Computed values

When Ir4SiGe (Pmn21) is calculated with HSE06, the mean atomic volume is 13.7 Å3/atom.
When ordered In0.5Ga0.25Al0.25N (Amm2, #38) (-0.5% [100] uniaxial strain) is calculated with revTPSS, the mean atomic volume is 13.2 Å3/atom.
We ran r²SCAN on the Ru-Ir-Ni compound Ru3Ir2Ni2 (R-3m, #166) ((10-10) plane strained biaxially by +2%, remaining dimensions unchanged) (remark: doubtful) and found that its ΔE vs. the undeformed cell is 22.58 meV/atom.
We ran HSE06 on Zn4GeSTe4 (I4mm, #107) and found that its density of states N(E) averaged over approximately E_F ± 0.2 eV is 0.216 states/eV per atom.
When ordered In0.8Al0.2As0.4Sb0.6 (Imm2, #44) is calculated with r²SCAN, the a-axis lattice constant is 4.452 angstrom, the cell length b is 4.471 angstrom, the unit-cell edge length c is 31.31 angstrom, the density ρ is 5.335 g/cm³ and the mean NN distance is 2.702 angstrom.
We ran r²SCAN on CuC2N3 (Cmcm, #63) and found that its calculated VBM–CBM gap is 2.76 eV.
We ran LDA on Fe3In (Pm-3n) (on the lattice of Fe3Cd) and found that its density of states N(E) averaged over approximately E_F ± 0.2 eV is 0.654 states/eV per atom, its degree of spin polarisation around E_F is -31.54 % and its largest on-site spin moment is 2.357 μB.
We ran HSE06 on the platinum aluminum germanide Pt5AlGe (P4/mmm, #123) (using the Pt5InGe cell parameters) and found that its density of states N(E) averaged over approximately E_F ± 0.2 eV is 0.342 states/eV per atom, its Voigt–Reuss–Hill shear modulus is 69.07 GPa, its VRH-averaged elastic modulus E is 182.5 GPa, its single-crystal elastic constant C11 is 238.7 GPa, its single-crystal elastic constant C12 is 154.9 GPa and its single-crystal elastic constant C13 is 125.3 GPa.
When C5H11NO2 (P21/c, #14) is calculated with r²SCAN+D3(BJ) (remark: doubtful: two programs disagree under rVV10), the electron effective mass is 1.96 m₀.
When C4H24Cl2N8NiO8Se4 (P-1, #2) (using the C4H24Cl2N8NiO8S4 cell parameters) is calculated with rVV10 (remark: doubtful), the electron effective mass is 2.76 m₀.
When Ti2VS3Se3 (Cm, #8) is calculated with rev-vdW-DF2, the net spin moment is 0.14 μB per atom.
When InAl2As2Sb (Cm, #8) is calculated with PET-OMAD-S (machine-learned potential), the K_0 is 56 GPa.
When ordered LuSe0.8S0.2 (I4/mmm, #139) is calculated with HSE06, the density of states N(E) averaged over approximately E_F ± 0.2 eV is 0.301 states/eV per atom.
We ran r²SCAN on Zr4CrMn3 (P4/mmm) (on the lattice of Mo4CrMn3) and found that its density of states N(E) averaged over approximately E_F ± 0.2 eV is 1.073 states/eV per atom.
We ran PBEsol on the uranium palladium carbide U2PdC2 (I4/mmm, #139) and found that its mean atomic volume is 15.0 Å3/atom.
We ran r²SCAN+rVV10 on AgPbSeF (P4/nmm, #129) (+2% equibiaxial strain in (001)) and found that its electron effective mass is 0.80 m₀.
We ran r²SCAN on the Fe-Rh-In compound FeRh2In (Fm-3m, #225) and found that its density of states N(E) averaged over approximately E_F ± 0.4 eV is 0.780 states/eV per atom, its degree of spin polarisation around E_F is -59.77 % and its largest on-site spin moment is 3.439 μB.
When the lead magnesium selenide PbMgSe2 (Cm, #8) is calculated with r²SCAN, the electron effective mass is 0.23 m₀.
We ran HSE06 on the Co-Al compound Co3Al4 (I4/mmm, #139) and found that its mean atomic volume is 12.8 Å3/atom.
When the scandium nickel silicide Sc3Ni2Si3 (Cmcm, #63) is calculated with PBE, the largest on-site spin moment is 0.000 μB.
When ordered In2S0.5Se1.5Te (R3m, #160) is calculated with rev-vdW-DF2, the calculated VBM–CBM gap is 0.00 eV.
When ordered In0.5Ga0.5F3 (R-3, #148) is calculated with r²SCAN+D3(BJ), the electron effective mass is 0.50 m₀.
We ran MACE-MPA-0 (machine-learned potential) on the V-Mn-Ir compound V4MnIr5 (P4/mmm, #123) and found that its mean atomic volume is 13.9 Å3/atom.
We ran HSE06+D3 on β-acetonitrile (C2H3N) (Cmc21) (at 3 GPa) and found that its mean atomic volume is 8.4 Å3/atom. Measurements on C2H3N (Cmc21) at ambient pressure find a volume of 10.74 Å³/atom (206 K, diffraction).
When a sheet of Sb2SeS2 (-1.5% biaxial strain in its plane) is calculated with PBEsol, the ionization potential is 5.15 eV.
We ran MEAM (force field) on the Co-Ni compound Co5Ni3 (Cmmm, #65) (+2.25% [100] uniaxial strain, lateral dimensions fixed) and found that its ΔE vs. the undeformed cell is 5.058 meV/atom and its longitudinal stress in uniaxial tension (+) or compression (−) is 6.403 GPa.
We ran HSE06 on the sodium silver rhodium chloride Na2AgRhCl6 (Fm-3m, #225) and found that its E_f is -1.10 eV/atom.
We ran r²SCAN on the copper gallium manganese selenide CuGa4MnSe8 (R3m, #160) (+1.5% equibiaxial strain in (0001)) and found that its density of states N(E) averaged over approximately E_F ± 0.4 eV is 0.171 states/eV per atom, its degree of spin polarisation around E_F is 77.98 %, its largest on-site spin moment is 4.082 μB, its ΔE vs. the undeformed cell is 4.257 meV/atom and its ⟨σ_∥⟩ (tension positive) is 2.086 GPa.
When ordered Ba1.5Sr0.5ZnO3 (C2, #5) is calculated with MACE-MPA-0 (machine-learned potential), the lowest q = 0 optical phonon frequency ν_opt (minus sign if imaginary) is -70.32 cm^-1.
When Ga2Mg5Bi (I4/mmm) (+1.6% biaxial strain in the (001) plane, other dimensions held) is calculated with PBEsol, the density of states N(E) averaged over approximately E_F ± 0.2 eV is 0.422 states/eV per atom, the ΔE vs. the undeformed cell is 3.324 meV/atom and the ⟨σ_∥⟩ (tension positive) is 1.524 GPa.
When ordered Rb0.5Na0.5BiTi2O6 (Amm2, #38) is calculated with SevenNet-0 (machine-learned potential), the mean atomic volume is 14.1 Å3/atom.
We ran AM05 on Ti2Fe2Rh2ZnAl (P-4m2) (remark: doubtful: it includes the strain energy of another functional's geometry) and found that its E_f is -0.60 eV/atom.